Calculated properties

DFT (r2SCAN) predicts that Ti2Mo3S10 in Cm has a DOS near EF (about ±0.4 eV) of 0.298 states/eV per atom.

r2SCAN+rVV10 gives La6In2CO in #225 a DOS near EF (about ±0.4 eV) of 0.507 states/eV per atom.

PET-MAD-S 1.6 (machine-learned potential) predicts that La3RhSe2 in #139 has a K0 of 64 GPa.

DFT-PBEsol predicts that Pt10NiPd in #8 (remark: doubtful: the cells may differ in a second way, such as a distortion that only some of them made, so their differences needn't come from the stated change) has a ΔH_mix relative to Pt5Ni (Amm2) and Pt5Pd (Amm2) of 18.97 meV/atom.

DFT-PBEsol predicts that Ba4N2BrI in C2/m (remark: doubtful: it relaxed to a cell whose proportions differ from the given one's by over 8%) has a direction-averaged hole mass mh (harmonic mean) of 1.355 m_0.

DFT-PBEsol predicts that Nb2CSi in #194 has a DOS near EF (about ±0.2 eV) of 0.361 states/eV per atom, a polycrystalline shear modulus in the Voigt-Reuss-Hill approximation of 118.0 GPa, a VRH Young's modulus of 300.7 GPa, an elastic stiffness constant C11 of 324.9 GPa, an elastic stiffness constant C12 of 139.7 GPa and an elastic stiffness constant C13 of 184.6 GPa.

DFT (r2SCAN) predicts that V3Rh7(100) surface in #12 (13.3 Å thick film) has an electron work function of 4.26 eV.

DFT (r2SCAN) gives a neutral Zn vacancy in CaZn4Al2 in I4/mmm (28-atom cell, from the pure elements) a defect formation energy of 0.12 eV.

PBE0-1/3 predicts that ordered P2Se0.5S2.5 in #1 (remark: doubtful: it includes the strain energy of another functional's geometry) has a ΔH_mix relative to P2S3 (P21/c) and P2Se3 (P21/c) of 1.547 meV/atom.

r2SCAN-L gives a neutral missing barium atom (VBa) (site 2 of 2) in Ba3ZrRu2O9 in #194 (30-site supercell, all Δμ = 0 relative to the elemental phases) a defect formation energy of 6.80 eV.

DFT-PBEsol gives the neutral palladium self-interstitial (Pd_i) in PdSbF6 in #225 (32-site supercell, all Δμ = 0 relative to the elemental phases) a defect formation energy of 3.06 eV.

r2SCAN+SOC predicts that B substituting for N (site 3 of 3) in Sc4HfN5 in Immm (10% B) has a DOS near EF (about ±0.4 eV) of 0.194 states/eV per atom.

r2SCAN+D3(BJ) predicts that HfNbSn2S8 in #6 has a DOS near EF (about ±0.4 eV) of 0.265 states/eV per atom.

As measured, La3MnGaSe7 (P63) has a = 10.589, c = 6.346 Å (293 K, diffraction). DFT (r2SCAN) gives La3MnGaSe7 in #173 (remark: not the ground state) a unit-cell parameter a of 10.61 Å and a cell length c of 6.459 Å.

r2SCAN+D3(BJ)-ATM predicts that Br substituting for Te (7-fold site) in KNaPtTe2 in Cmc21 (1 in 12) has a total magnetic moment per cell of 1 Bohr magnetons and a largest local spin magnetic moment μ_spin of 0.215 Bohr magnetons.

DFT-PBEsol predicts that Co3Pd in #187 has an average volume per atom of 11.6 Å^3/atom.